PBE gives the (11-20) surface of RuNiGe4 [R-3m] (8.1 Å film) an E_vac − EF of 4.52 eV.

RPBE gives a (11-20) film of PdAu (about 8 Å thick ({110} on the underlying cubic axes)) an E_vac − EF of 4.86 eV.

LDA gives a two-dimensional (2D) nanosheet of 1T-TiTe2 (1-layer slab) an E_vac − EF of 5.07 eV. When TiTe2 (1T-CdI2 type, P-3m1) is measured, the work function is 5.5 eV ((001) face, very-low-energy electron diffraction).

PBEsol predicts that a (11-20) slab of WTaN2 [P-6m2, no. 187] (5.8 Å thick) has an E_vac − EF of 4.55 eV.

LDA gives a (0001) slab of hexagonal VSi2 (6.3 Å thick) (remark: doubtful) an E_vac − EF of 4.59 eV. As measured, VSi2 (P6222) has a work function of 3.2 eV (298 K).

LDA predicts that a two-dimensional (2D) nanosheet of CuSb4AlTe8 [C2/m, no. 12] (2-layer) has an E_vac − EF of 4.63 eV.

AM05 predicts that a (10-11)-cut slab of TiO (~7 Å thick, outermost O replaced by Se) has an E_vac − EF of 4.38 eV.

PBEsol gives the (101) surface of Pt2Si [I4/mmm] (6.6 Å film) an E_vac − EF of 5.06 eV. Measurements on Pt2Si (I4/mmm) find a work function of 5.6 eV (approximate mid-value of reported values).